Calculations on zinc-blende AlP (F-43m) (+0.5% biaxial strain in the (001) plane) with hybrid DFT (HSE06) yield a calculated minimum direct band gap of 4.119 eV. Experimentally, unstrained AlP (zincblende, F-43m) has a smallest direct gap of 3.63 eV (at zone centre, extrapolated to 0 K).
With DFT-PBE, we obtain for hafnium silicate (No. 141) a calculated minimum direct band gap of 5.805 eV.
Calculations on scheelite strontium tungstate with r2SCAN+rVV10 yield a calculated minimum direct band gap of 4.727 eV.
With HSE06+D3(BJ), we obtain for strontium nitride hydride (No. 166) (+2.4% [11$\bar{2}$0] uniaxial strain) a calculated minimum direct band gap of 2.740 eV.
With DFT-PBEsol, we obtain for BeTe (F-43m) (-1% uniaxial strain along [111]) a calculated minimum direct band gap of 3.485 eV. Experiment gives unstrained BeTe (F-43m) a smallest direct gap of 4.1 eV (298 K).
With PBE+D3(BJ), we obtain for 2H-tin disulfide (biaxially strained by +0.5% in the (0001) plane) a calculated minimum direct band gap of 1.512 eV. Experiment gives unstrained SnS2 (CdI2 type, P-3m1) a smallest direct gap of 2.88 eV (single crystal, forbidden direct transitions, optical absorption).
Calculations on perovskite potassium tantalate (biaxially strained by -2.4% in the (001) plane) with DFT-PBE yield a calculated minimum direct band gap of 2.758 eV. Measurements on unstrained KTaO3 (Pm-3m) find a smallest direct gap of 4.15 eV (295 K, spectroscopic ellipsometry).
Calculations on rock-salt strontium selenide (No. 225) (biaxially strained by -1.5% in the (001) plane) with DFT-PBEsol yield a calculated minimum direct band gap of 2.531 eV. Measurements on unstrained SrSe (NaCl type, Fm-3m) find a smallest direct gap of 4.47 eV (single crystal, 2 K, direct gap at X point).